## orthorhombic CaHfO3 (Pnma)
hybrid DFT (HSE06) results
calculated electronic band gap: 6.15 eV

## SrAlSiN3 (P21)
hybrid DFT (HSE06) results
calculated electronic band gap: 4.64 eV

## potassium tetrafluoroindate (KInF₄) (Cmcm)
DFT (r2SCAN) results
calculated electronic band gap: 5.39 eV

## MgNi₂O₃ (P3̄m1)
DFT (r2SCAN) results
calculated electronic band gap: 2.76 eV

## orthorhombic barium metaplumbate
DFT (r2SCAN) results
calculated electronic band gap: 0.29 eV

## Sb₂Si₃O₉ (P6₃/m)
hybrid DFT (HSE06) results
calculated electronic band gap: 5.49 eV

## La₃CuSnSe₇ (P6₃)
an optimally tuned hybrid with spin-orbit coupling results
calculated electronic band gap: 2.43 eV

## Sr₃As₂O₆ (P1̄)
hybrid DFT (HSE06) results
calculated electronic band gap: 4.61 eV

## Ba₂MnTeO₆ (Fm3̄m)
hybrid DFT (HSE06) results
calculated electronic band gap: 2.13 eV

## Ba₂Nb₂TeO₁₀ (Pbca)
G0W0 with spin-orbit coupling results
calculated electronic band gap: 5.60 eV

## La₃YO₆ (Cm)
hybrid DFT (HSE06) results
calculated electronic band gap: 4.89 eV

## 1T-zirconium disulfide
hybrid DFT (HSE06) results
calculated electronic band gap: 1.88 eV
expt.: band gap 1.68 eV (1T octahedral layered)

## ZnIn₂SnO₆ (R3)
DFT (r2SCAN) results
calculated electronic band gap: 1.89 eV

## Sr₅Bi₂Se₂S₆ (P3̄m1)
hybrid DFT (HSE06) results
calculated electronic band gap: 1.38 eV

## Mg₂AsF (P2₁/m)
hybrid DFT (HSE06) results
calculated electronic band gap: 0.76 eV

## Th₂CuB₁₀ (Pbam)
hybrid DFT (HSE06) results
calculated electronic band gap: 0.00 eV

## Ag2CdGeSeS3 (Cm)
hybrid DFT (HSE06) results
calculated electronic band gap: 1.42 eV

## CaBeAsF (P4/nmm)
DFT (r2SCAN) results
calculated electronic band gap: 1.57 eV

## Zr₂CuSb₃ (P4̄m2)
HSE06 with spin-orbit coupling results
calculated electronic band gap: 0.00 eV

## NdZnAsO (P4/nmm)
hybrid DFT (HSE06) results
remark: 4f levels left out
calculated electronic band gap: 1.60 eV
expt.: band gap 1.9 eV (optical)

## Rb₂K(CO₃)F (C2)
hybrid DFT (HSE06) results
calculated electronic band gap: 5.53 eV

## Ba₃Sc₂O₅Cl₂ (I4/mmm)
hybrid DFT (HSE06) results
calculated electronic band gap: 5.21 eV

## indium oxyfluoride (InOF) (Fddd)
DFT (r2SCAN) results
calculated electronic band gap: 2.13 eV

## Ba3PbF8 (I4/mmm)
hybrid DFT (HSE06) results
calculated electronic band gap: 6.92 eV

## BiNiO₄ (I4₁md)
hybrid DFT (HSE06) results
calculated electronic band gap: 1.50 eV

## HP-Bi2O3 (P31c)
hybrid DFT (HSE06) results
calculated electronic band gap: 2.73 eV
expt.: Bi2O3 (α, monoclinic, P21/c): band gap 2.8 eV

## zinc hexafluorostannate (ZnSnF₆) (R3̄)
r2SCAN+rVV10 results
calculated electronic band gap: 4.61 eV

## SnSb₂Te₃ (P3̄m1)
vdW-DF-cx results
calculated electronic band gap: 0.00 eV

## Ti₄Cr₂Ge₅ (Ibam)
DFT-PBEsol results
calculated electronic band gap: 0.00 eV

## BaSn₃S₄ (Pm)
hybrid DFT (HSE06) results
calculated electronic band gap: 1.26 eV

## BaSbO3 (Fm-3m)
hybrid DFT (HSE06) results
calculated electronic band gap: 1.45 eV
expt.: smallest direct gap 2.54 eV (breathing-distorted cubic perovskite, powder, 300 K, diffuse reflectance spectroscopy)

## YSb₃Te₆ (P2₁/m)
hybrid DFT (HSE06) results
calculated electronic band gap: 0.71 eV